How well do first-principles methods describe C7H5Cl2N3 (P-1)?

Volume
- calculated, r2SCAN+rVV10: 11.57 Å³/atom
- expt.: 12.05 Å³/atom (100 K, diffraction)